| compound | space group | case | method | atomic volume [Å³/atom] | lab value |
|---|---|---|---|---|---|
| cubic lithium silver oxide LiAgO | F-43m | - | PBEsol | 12.5 | - |
| trigonal Ga2AlN2Sb | P3m1 | - | SevenNet-0 (machine-learned potential) | 16.5 | - |
| trigonal SiGe | P3m1 | +0.75% uniaxial strain along [0001] | PET-OMat-S (machine-learned potential) | 22.1 | - |
| manganese aluminium boride MAB phase | - | - | MACE-MPA-0 (machine-learned potential) | 9.0 | volume 9.35 Å³/atom (diffraction) |